PW91 run on NbWCN [#25], V_W^×, pure-element reservoirs, 32-atom supercell (remark: doubtful: it includes the strain energy of another functional's geometry) finished: E_f = 3.66 eV
DFT (PBE) run on (10-10)-oriented RuAl2 surface [#164], 9.9 Å slab finished: WF = 4.28 eV
DFT-LDA run on Sc3GaC [#221], V_Ga^×, supercell of 35 atoms finished: electronic density of states near the Fermi level (within about 0.4 eV) = 0.454 states/eV per atom
PET-OMAD-S (machine-learned potential) run on (110)-oriented body-centered cubic Mo surface, 11.2 Å slab finished: surface energy per unit area = 3.00 J m-2 [lab value: Mo (Im-3m): mean surface energy = 1.96 J/m² (solid at melting point)]
rSCAN run on In2Ga4As3P3 [#8] (remark: doubtful: it includes the strain energy of another functional's geometry) finished: alloy formation enthalpy from the Cm parent compounds InGa2P3 and InGa2As3 = 5.900 meV per atom
DFT (PBE) run on (11-20)-oriented CoNiSi4 surface [#166], 5.6 Å slab (remark: doubtful: it includes the strain energy of another functional's geometry) finished: surface energy per unit area = 1.64 J m-2
mBJ run on spinel CdGa2O4 [#227], N_O, doped with 12.5% nitrogen finished: total magnetization of the cell = 1 μB, largest atomic spin magnetic moment = 0.532 μB
DFT (PBE) run on BeCdSn2P4 [#82] finished: E_f = -0.16 eV per atom
r2SCAN meta-GGA run on TaAs [I41md], (100) surface, 5.2 Å film finished: WF = 4.72 eV
DFT (PBE) run on CaMg [#166] finished: electronic density of states near the Fermi level (within about 0.2 eV) = 1.034 states/eV per atom, average vF = 4.769 10⁵ m/s
SevenNet-0 (machine-learned potential) run on akimotoite (MgSiO3) [#148], H_i^×, pure-element reservoirs, 40-atom supercell finished: E_f = 2.04 eV
DFT (PBEsol) run on Ga2AlBAs4 [P3m1], (11-20) surface, 7.7 Å film finished: surface energy per unit area = 0.48 J m-2
DFT (PBE) run on WMo [Cmmm] finished: electronic density of states near the Fermi level (within about 0.2 eV) = 0.545 states/eV per atom
LAK run on MgZnO2 [R-3m], N substituting for O, 1 in 14 finished: theoretical widest DOS gap near the Fermi level EF = 2.343 eV, theoretical HOMO-LUMO gap = 0.397 eV [lab value: MgZnO2 (alloy, P63mc): band gap = 4.5 eV (film)]
DFT (PBE) run on (100)-oriented TiGeO4 surface [#31], 7.3 Å slab finished: E_vac − E_CBM = 4.38 eV
DFT (PBEsol) run on RuCoSi [#189], Ni_Ru, doped with 16.7% nickel (remark: doubtful) finished: total magnetization of the cell = 6.441 μB
DFT-LDA run on GaAlCO [P3m1] finished: electronic density of states near the Fermi level (within about 0.4 eV) = 0.072 states/eV per atom
PBE+D3(BJ) run on TaWMo2Se8 [P3m1], Bi substituting for Se (site 5 of 8), 1 in 24 finished: electronic density of states near the Fermi level (within about 0.4 eV) = 0.192 states/eV per atom
TASK run on cubic GaP (remark: doubtful: the k-points may have missed a band edge, or a crossing of bands) finished: theoretical widest DOS gap near the Fermi level EF = 2.520 eV, theoretical HOMO-LUMO gap = 2.520 eV [lab value: band gap = 2.35 eV (zincblende, 0 K)]
r2SCAN+rVV10 run on (010)-oriented orthorhombic FeB4 surface, 13.2 Å slab finished: total magnetic moment per atom = 0.05 μB/atom
SevenNet-0 (machine-learned potential) run on EuLuV2Se8 [I-4m2] finished: atomic volume = 29.2 Å³/atom
WC run on α-MoSi2 [I4/mmm] finished: electronic density of states near the Fermi level (within about 0.4 eV) = 0.129 states/eV per atom
DFT-LDA run on La2FeAlO6 [#148], V_Al^×, supercell of 40 atoms finished: total magnetization of the cell = 17 μB, largest atomic spin magnetic moment = 4.100 μB
DFT-LDA run on ordered Mg0.25Zn0.75S0.5Se0.5 [#156], V_Se^× (next to 3 Mg and 1 Zn), supercell of 32 atoms finished: theoretical widest DOS gap near the Fermi level EF = 0.903 eV, theoretical HOMO-LUMO gap = 0.903 eV
rev-vdW-DF2 run on GeSb2Se4 [#160], atomically thin sheet, 2-layer stack finished: ⟨dNN⟩ = 2.780 Å, vertical distance between the top and bottom atoms = 23.65 Å
DFT-LDA run on (100)-oriented beta-Ag2Se surface, 4.5 Å slab finished: E_vac − E_CBM = 4.38 eV
PET-OMAD-S (machine-learned potential) run on GeSc2SeS3 [#44] finished: θD from the mean sound velocity = 383.4 K
r2SCAN meta-GGA run on NaLiSn4As4 [P-1], Sb substituting for Sn (site 1 of 2), 1 in 12 finished: electronic density of states near the Fermi level (within about 0.4 eV) = 0.218 states/eV per atom
mBJ run on ZrTiSnSiO8 [I-4m2] finished: theoretical energy band gap = 3.23 eV
PBE+D3(BJ) run on PtS2 [P-3m1] finished: atomic volume = 17.3 Å³/atom [lab value: volume = 18.26 Å³/atom (diffraction)]
DFT-LDA run on WMo2VS8 [#25] finished: electronic density of states near the Fermi level (within about 0.4 eV) = 0.242 states/eV per atom
r2SCAN meta-GGA run on NiCuAl [I4mm], (110) surface, 6.2 Å film (remark: doubtful: it includes the strain energy of another functional's geometry) finished: surface energy per unit area = 1.59 J m-2